Calculated properties

With PBEsol, we obtain for Hf$_{2}$Si$_{3}$C$_{5}$ (space group P3m1) (+3% (11-20) biaxial strain) a unit cell dimension a of 3.318 Å, a c-axis length of 13.94 Å, a crystallographic density D$_{x}$ of 6.410 g/cm3, an average nearest-neighbor distance of 1.985 Å, a minimum distance from Si to its nearest neighbors of 1.894 Å and a maximum first-shell Si–neighbour separation r$_{max}$ of 2.030 Å.

Calculations on Cs2SnI6 (space group Fm-3m) (-3% biaxial strain in the (001) plane, other dimensions held) with PBEsol yield an average nearest-neighbor distance of 3.103 Å, a minimum distance from Cs to its nearest neighbors of 3.963 Å and a maximum first-shell Cs–neighbour separation r$_{max}$ of 4.025 Å.

With PBE, we obtain for the hafnium zirconium titanium nitride HfZr$_{2}$Ti$_{2}$N$_{5}$ (space group C2/m) (+2% (001) biaxial strain) a unit cell dimension a of 10.16 Å, a b lattice parameter of 4.564 Å, a c-axis length of 7.062 Å, a crystallographic density D$_{x}$ of 7.646 g/cm3, an average nearest-neighbor distance of 2.193 Å and a minimum distance from N to its nearest neighbors of 2.159 Å.

With PBE+D3, we obtain for alpha-silicon nitride a theoretical min. direct gap of 4.749 eV. As measured, Si3N4 (P31c) has an optical gap of 5.6 eV (powder, diffuse reflectance edge).

With HSE06@PBE, we obtain for InGaAl₂O₆ (space group No. 146) ([112̄0] axis strained uniaxially by +1.5%) a theoretical band-gap energy of 4.39 eV.

Calculations on SnGe$_{2}$SeTe$_{2}$ (space group P3m1) (-1.5% (0001) biaxial strain) with GLLB-SC yield a theoretical min. direct gap of 0.562 eV.

Calculations on In$_{6}$SbAs$_{5}$ (space group P3m1) (under uniaxial strain of -3% in the [0001] direction) with r2SCAN yield a total energy per atom referenced to zero strain of 7.614 meV atom⁻¹ and a uniaxial normal stress (compression negative) of -2.706 GPa.

With SevenNet-l3i5+D3(BJ) (machine-learned potential), we obtain for InGa$_{2}$AsSb$_{2}$ (space group I-4m2) (under uniaxial strain of -0.5% in the [100] direction) an average volume per atom of 28.5 A^3/atom.

Calculations on CdHgSTe (space group P3m1) (-0.8% (0001) biaxial strain) with Stillinger-Weber (force field) yield an average volume per atom of 28.8 A^3/atom.

Calculations on the yttrium lutetium tantalum oxide YLuTa$_{2}$O$_{8}$ (space group P2) (-2.4% (010) biaxial strain) with r2SCAN yield an electron effective mass m* of 1.74 m_e.

With PBEsol, we obtain for the magnesium cadmium zinc oxide MgCd$_{2}$ZnO$_{4}$ (space group P3m1) (-1.2% (10-10) biaxial strain) a total energy per atom referenced to zero strain of 1.876 meV atom⁻¹ and a direction-averaged in-plane stress σ$_{ip}$ (positive for tension) of -1.645 GPa.

Calculations on rhombohedral molybdenum disulfide (-1% (0001) biaxial strain) with PBE+D3(BJ) yield a lowest zone-center optical phonon frequency (negative if imaginary) of 288.6 1/cm, an average ε$_{∞}$ of 12.89 and a long-wavelength refractive index n$_{∞}$ averaged over polarisation directions of 3.590. In experiments on unstrained MoS2 (3-layer polytype, R3m), the refractive index is 4.12 (at 1520 nm, in the basal plane, s-SNOM imaging of waveguide modes). In experiments on unstrained MoS2 (P63/mmc), the electronic permittivity is 6.2 (single crystal, along c, oscillator fit to polarized infrared reflectance).

With PBE, we obtain for β-Y2Si2O7 (space group C2/m) (-2% biaxial strain in the (100) plane) a theoretical min. direct gap of 4.896 eV.

Calculations on ordered Sn$_{0.6}$Ge$_{0.4}$ (space group P4/mbm) with r2SCAN yield a theoretical band-gap energy of 0.00 eV.

Calculations on BaCaTi2O6 (space group Amm2) with PBE yield a theoretical min. direct gap of 2.619 eV.

Calculations on the bismuth ruthenium iron oxide Bi$_{2}$RuFeO$_{6}$ (space group C2/m) with r2SCAN yield a formation energy from the elements of -1.14 eV per atom.

Calculations on the strontium iridium palladium oxide Sr$_{2}$IrPdO$_{6}$ (space group I4/m) (in the Sr$_{2}$IrNiO$_{6}$ lattice) with LDA yield a DOS near E$_{F}$ (about ±0.2 eV) of 0.958 states/eV per atom and a maximum site-projected spin moment of 0.001 μ_B.

Calculations on ordered In$_{0.8}$Al$_{0.2}$P (space group R3m) with PBE yield a theoretical min. direct gap of 0.777 eV. Measurements on In0.8Al0.2P (P63mc) find a band gap of 1.8 eV (nanostructure, 300 K, broad cathodoluminescence peak assigned to the shell).

Calculations on ordered W$_{0.5}$Mo$_{0.5}$O$_{3}$ (space group P4/n) (under uniaxial strain of +1% in the [100] direction) with PBEsol yield a total energy per atom referenced to zero strain of 0.376 meV atom⁻¹ and a uniaxial normal stress (compression negative) of 1.269 GPa.

Calculations on germanium dioxide (GeO$_{2}$) (space group C2/c) (+1% biaxial strain in (001), no Poisson relaxation) with HSE06@PBE yield a theoretical band-gap energy of 5.44 eV. Measurements on unstrained GeO2 (rutile, P42/mnm) find a band gap of 4.6 eV.

Calculations on a two-dimensional crystal of cadmium iron bromide CdFeBr$_{4}$ (in the MnFeBr$_{4}$ lattice) with r2SCAN yield a total magnetic moment per atom of 0.67 μB per atom.

With GFN1-xTB (tight binding), we obtain for CuAu-type Ga$_{0.5}$In$_{0.5}$P an average volume per atom of 24.1 A^3/atom.

Calculations on the cadmium zinc oxide CdZn$_{6}$O$_{7}$ (space group Imm2) with PBE yield an electron effective mass m* of 0.08 m_e.

Calculations on Ca3Hf3Al2C2 (space group P-4m2) (-0.5% uniaxial strain along [110]) with MACE-MPA-0 (machine-learned potential) yield an average volume per atom of 20.2 A^3/atom.